Simulation summary

Q: What does r2SCAN+D3(BJ) give for Rb2Cs2OBr2 [I4/mmm, no. 139]?
A: The calculated widest gap near the Fermi level is 1.344 eV and the calculated gap between filled and empty levels is 1.344 eV.

Q: What does HSE06 give for Ge substituting for C in CsPbCO3F [P-6m2] (1 in 6) (remark: doubtful: the cell's symmetry or starting geometry may have kept it from a lower structure)?
A: The calculated widest gap near the Fermi level is 4.757 eV and the calculated gap between filled and empty levels is 4.757 eV.
Experiment gives undoped CsPbCO3F (P-6m2) a band gap of 4.15 eV.

Q: What does TPSS give for MgCuP [P4/nmm]?
A: The calculated widest gap near the Fermi level is 0.223 eV and the calculated gap between filled and empty levels is 0.223 eV.

Task: estimate the r2SCANh result for In_Al (site 1 of 7) in Al7GaN7As [Pm, no. 6] (1-in-14 replacement) (remark: doubtful).
Answer: calculated widest gap near the Fermi level 0.340 eV and calculated gap between filled and empty levels 0.340 eV

Q: What does HSE06 give for ordered K0.5Na0.5TlO [Cm, no. 8]?
A: The calculated widest gap near the Fermi level is 1.706 eV and the calculated gap between filled and empty levels is 1.706 eV.

Task: estimate the PBE0 result for 2H-CuScO2 [P6_3/mmc, no. 194].
Answer: calculated widest gap near the Fermi level 4.457 eV and calculated gap between filled and empty levels 4.457 eV
In the lab, CuScO2 (phase not stated) shows an optical gap of 3.3 eV.

Task: estimate the WC result for V_Cd^0 (site 2 of 3) in Hg3Cd3S5Se [P1, no. 1] (36-atom host supercell).
Answer: calculated widest gap near the Fermi level 0.403 eV and calculated gap between filled and empty levels 0.000 eV

Task: estimate the r2SCAN+D3(BJ)+SOC result for NbCu3S3Se [R3m, no. 160].
Answer: calculated widest gap near the Fermi level 1.703 eV and calculated gap between filled and empty levels 1.703 eV

Task: estimate the HSEsol result for Cr_Fe in FeLa2BaS5 [I4/mcm, no. 140] (1-in-4 replacement).
Answer: calculated widest gap near the Fermi level 1.298 eV, calculated gap between filled and empty levels 1.298 eV, net spin moment of the cell 16 μB and largest spin moment on one atom 3.421 μB

Task: estimate the PBE0-1/3 result for CuAgF6 [R-3, no. 148].
Answer: calculated widest gap near the Fermi level 4.302 eV, calculated gap between filled and empty levels 4.302 eV and largest spin moment on one atom 1.348 μB

Q: What does SCAN+rVV10 give for Cd_Na in Na2CsAs [Pmmn, no. 59] (1-in-16 replacement) (remark: doubtful: the moment doesn't fit the electron count, so bands are partly filled on this k-mesh)?
A: The calculated widest gap near the Fermi level is 0.202 eV and the calculated gap between filled and empty levels is 0.000 eV.

Q: What does DD-RSH-CAM give for Ga4Al2PAs5 [R3]?
A: The calculated widest gap near the Fermi level is 1.784 eV and the calculated gap between filled and empty levels is 1.784 eV.

Task: estimate the r2SCAN+D3(BJ) result for Be_Mg in spinel Mg2GeO4 (1-in-8 replacement).
Answer: calculated widest gap near the Fermi level 3.745 eV and calculated gap between filled and empty levels 3.745 eV
As measured, Mg2GeO4 (spinel, Fd-3m) has an optical gap of 5.1 eV (film, spectroscopic ellipsometry).

Q: What does r2SCAN give for stannite-type ZnCu2GeSe4?
A: The calculated widest gap near the Fermi level is 0.202 eV and the calculated gap between filled and empty levels is 0.093 eV.
In the lab, ZnCu2GeSe4 (tetragonal) shows a band gap of 1.63 eV.

Task: estimate the HSE06 result for V_Se^0 (site 5 of 5) in Zn7S2Se5 [Cm, no. 8] (42-atom host supercell).
Answer: calculated widest gap near the Fermi level 2.379 eV and calculated gap between filled and empty levels 2.379 eV

Q: What does TASK give for Au_Pb (site 2 of 2) in ordered PbZr0.5Ti0.5O3 [R3m, no. 160] (1-in-8 replacement)?
A: The calculated widest gap near the Fermi level is 2.073 eV and the calculated gap between filled and empty levels is 0.904 eV.